Calculations on Pb3SiC [Cm, monoclinic] with SevenNet-l3i5 (machine-learned potential) (remark: doubtful: it relaxed to a cell whose proportions differ from the given one's by over 8%) yield a volume per atom of 28.2 A^3/atom.

Calculations on Ti4CN [Cmmm] with r2SCAN yield a volume per atom of 12.7 A^3/atom.

With PBEsol, we obtain for CrNb3C2N2 [P3m1, trigonal] (magnetic ordering: ferromagnetic) a volume per atom of 10.2 A^3/atom.

Calculations on Rh2MnS4 [Fd-3m, cubic] with PET-OMat-S (machine-learned potential) yield a volume per atom of 18.1 A^3/atom.

Calculations on Ni2Ce3B2N3 [I4/mmm, tetragonal] (+1% (001) biaxial strain) with r2SCAN yield a volume per atom of 13.0 A^3/atom. Measurements on unstrained Ni2Ce3B2N3 (I4/mmm) find a volume of 13.01 Å³/atom (diffraction).

With PBEsol, we obtain for orthorhombic ZrCaO3 [Pnma, orthorhombic] a volume per atom of 12.7 A^3/atom. Experiment gives ZrCaO3 (Pnma) a volume of 12.87 Å³/atom (diffraction).

Calculations on RuIr5Ta2Si4 [I4/mmm, tetragonal] with PBEsol yield a volume per atom of 13.7 A^3/atom.

Calculations on Mn6BGe2 [P-62m, hexagonal] with PBEsol yield a volume per atom of 11.1 A^3/atom.

With r2SCAN, we obtain for Cu3Ag [C2/m, monoclinic] (+2.4% (001) biaxial strain) a volume per atom of 13.2 A^3/atom.

With N12, we obtain for L12 Co3Nb (uniaxially strained by -0.8% along [001]) a volume per atom of 11.5 A^3/atom.

With r²SCAN+rVV10, we obtain for Sc6GeTe4S [C2/m, monoclinic] a volume per atom of 23.3 A^3/atom.

With SCAN+rVV10, we obtain for TaLi3O4 [P-421m, tetragonal] a volume per atom of 9.4 A^3/atom. Measurements on TaLi3O4 (C2/c) find a volume of 9.43 Å³/atom (293 K, diffraction).

Calculations on ordered CoSi0.5Ge0.5 [Cm, monoclinic] (uniaxially strained by -0.8% along [001]) with MACE-MPA-0 (machine-learned potential) yield a volume per atom of 12.5 A^3/atom.

Calculations on Ge2TeSe6 [C2/m, monoclinic] with r²SCAN+rVV10 yield a volume per atom of 24.6 A^3/atom.

Calculations on Zn6HgSe7 [R3m, rhombohedral] with HSE06 yield a volume per atom of 24.0 A^3/atom.

With SevenNet-0 (machine-learned potential), we obtain for ReMoS2Te2 [Imm2, orthorhombic] (-0.8% (001) biaxial strain) a volume per atom of 22.8 A^3/atom.

Calculations on Fe3Zn [Fm-3m] with PBEsol yield a volume per atom of 11.6 A^3/atom.

Calculations on RbLiGeF6 [P312] with HSE06 yield a volume per atom of 15.8 A^3/atom.

With r2SCAN, we obtain for Li5HCl4 [I4/mmm] a volume per atom of 15.4 A^3/atom.

Calculations on HgZn2MgSe4 [C2, monoclinic] with r2SCAN yield a volume per atom of 25.1 A^3/atom.

With PBEsol, we obtain for Co2Pd2Fe3 [I4mm] a volume per atom of 12.2 A^3/atom.

Calculations on InCd2AgSe4 [Cm, monoclinic] with PET-OMAD-S (machine-learned potential) yield a volume per atom of 27.7 A^3/atom.

With EAM (force field), we obtain for Co4Pd3Ni3 [P3m1] a volume per atom of 12.4 A^3/atom.

With LDA, we obtain for GaAuTe2 [I-42d, tetragonal] a volume per atom of 29.2 A^3/atom.

With PBEsol, we obtain for B2 AgSc [Pm-3m] (-0.5% biaxial strain in the (001) plane) a volume per atom of 19.3 A^3/atom. Measurements on unstrained AgSc (Pm-3m) find a volume of 19.86 Å³/atom (diffraction).

Calculations on AgRbSiCl6 [P312, trigonal] with rMS-RPBEl yield a volume per atom of 33.1 A^3/atom.

With PBEsol, we obtain for Al6Cu2CaSr [Amm2, orthorhombic] a volume per atom of 19.2 A^3/atom.

With SCAN, we obtain for IrKS2 [R-3m, rhombohedral] a volume per atom of 19.7 A^3/atom.

Calculations on BiCuO2 [P21/m, monoclinic] (-1.5% (001) biaxial strain) with PBEsol yield a volume per atom of 15.7 A^3/atom.

With GAM, we obtain for GaInO3 [P2/m] a volume per atom of 18.6 A^3/atom. As measured, GaInO3 (P63/mmc) has a volume of 11.42 Å³/atom (diffraction).

With PBEsol, we obtain for Cu11Ir [P-62m, hexagonal] (+1.5% (11-20) biaxial strain) a volume per atom of 11.8 A^3/atom.

With r2SCAN, we obtain for BAl2P2As [P3m1, trigonal] a volume per atom of 18.3 A^3/atom.